Calculated properties

Within SevenNet-0 (machine-learned potential), BiNbO4 (space group Pmn21) is found to have an atomic volume of 14.8 Å3/atom. In experiments on BiNbO4 (P-1), the volume is 13.55 Å³/atom (diffraction). Within DFT (PBE), Co substituting for Os in ZrOs (space group Pm-3m) (6.25% Co) is found to have a unit cell dimension a of 3.278 Å, a mean dopant–neighbour distance over the 8 closest atoms of 2.820 Å and a per-atom volume change ΔV/V<sub>0</sub> of -0.332 %. Within HSE06@PBE, an orthorhombic LiC(010) slab (space group Immm) (thickness t = 12.1 Å) is found to have a calculated band gap of 3.99 eV. Within DFT (PBE), a rhombohedral TiTaCN(11-20) slab (space group R3m) (thickness t = 9.2 Å) (remark: doubtful: it includes the strain energy of another functional's geometry) is found to have a surface energy of 2.96 J m-2. The (11-20) surface of Al2AsSb (space group P3m1) (8.4 Å film) was studied in DFT (PBEsol), where its ionization energy equals 5.17 eV. Within DFT-LDA, a rhombohedral NiPt(11-20) slab (space group R-3m) (thickness t = 6.7 Å) is found to have a mean density of states in a window of roughly ±0.2 eV centred on E<sub>F</sub> of 1.778 states/eV per atom, a spin polarization ratio near the Fermi energy of -44.84 % and a largest local spin magnetic moment μ<sub>spin</sub> of 0.767 μB. A two-dimensional (2D) nanosheet of monoclinic ordered Sn<sub>0.5</sub>Ge<sub>0.5</sub>Se<sub>2</sub> (space group C2/m) (2-layer-thick film) was studied in r2SCAN+rVV10, where its E<sub>vac</sub> − E<sub>CBM</sub> equals 5.68 eV. Within HSE06 hybrid DFT, a neutral N vacancy (next to 3 Al and 3 Ga) in trigonal GaAl<sub>2</sub>N<sub>3</sub> (space group P-3m1) (supercell size: 24 atoms) (remark: doubtful) is found to have a total spin magnetic moment of the cell of 0.500 μB and a largest local spin magnetic moment μ<sub>spin</sub> of 0.054 μB.